Computed values

TaCoNi (space group I4mm, no. 107) was studied in MVS, where its density of states within about 0.2 eV of the Fermi energy equals 0.996 states/eV per atom, its mean Fermi speed equals 1.718 10⁵ m/s, its spin polarisation near the Fermi level equals -52.44 % and its largest local magnetic moment (spin contribution) equals 1.053 μ_B. Within HSE06 hybrid DFT, a neutral Zn-on-Au antisite in Au2Cu3Zn3 (space group Pmmm) (32-atom cell) is found to have a density of states within about 0.4 eV of the Fermi energy of 0.219 states/eV per atom. A (110)-oriented film of Ca$_{5}$PdAu$_{4}$ (roughly 8 Å in thickness, outermost Au sites occupied by Li) was studied in HSE06 hybrid DFT, where its density of states within about 0.2 eV of the Fermi energy equals 0.574 states/eV per atom. Within WC, a cobalt-for-nickel substitution in Li$_{2}$NiIn (space group F$\bar{4}$3m, no. 216) (25% Co-doped) is found to have a density of states within about 0.4 eV of the Fermi energy of 0.550 states/eV per atom, a spin polarisation near the Fermi level of -11.32 %, a net μ$_{spin}$ per cell of 0.797 μ_B and a largest local magnetic moment (spin contribution) of 1.006 μ_B. O substituting for S in β-HgS (space group F-43m) (6.25% O) was studied in HSE06 hybrid DFT, where its computed maximum gap around the Fermi energy equals 0.224 eV and its computed E$_{LUMO}$ − E$_{HOMO}$ equals 0.224 eV. Measurements on HgS (F-43m) find an optical gap of 0.54 eV (film, absorption edge from transmission and reflection). Within HSE06 hybrid DFT, AlIn$_{5}$Sb$_{6}$ (space group P31m, no. 157) is found to have a harmonic mean of the directional hole effective masses of 0.098 m_0 and a mixing energy relative to InSb and AlSb in the P63mc structure of 2.041 meV atom⁻¹. the Sc$_{2}$RuCo (110) surface (space group Fm$\bar{3}$m, no. 225) (t$_{film}$ = 8.8 Å) was studied in WC, where its density of states within about 0.2 eV of the Fermi energy equals 1.100 states/eV per atom. the Y$_{8}$InSe$_{4}$ (101) surface (space group I4/m, no. 87) (t$_{film}$ = 11.3 Å) was studied in r2SCAN meta-GGA, where its E$_{surf}$ equals 1.06 J m⁻². Within DFT (PBEsol), Ti$_{3}$InAl$_{2}$ (space group P4/mmm, no. 123) is found to have a V/N of 16.6 Å³/atom. Hf4NiPd7Sn4 (space group P-43m) was studied in rev-vdW-DF2 (remark: doubtful: it includes the strain energy of another functional's geometry), where its mixing energy relative to HfPd$_{2}$Sn and HfNi$_{2}$Sn in the Fm$\bar{3}$m structure equals 8.704 meV atom⁻¹. Within r2SCAN meta-GGA, the ZrCuSn (11$\bar{2}$0) surface (space group P$\bar{6}$m2, no. 187) (t$_{film}$ = 8.8 Å) is found to have a density of states within about 0.2 eV of the Fermi energy of 0.541 states/eV per atom. the TiRh$_{6}$Al$_{5}$ (010) surface (space group Cmmm, no. 65) (t$_{film}$ = 6.3 Å) was studied in r2SCAN meta-GGA, where its E$_{surf}$ equals 1.97 J m⁻².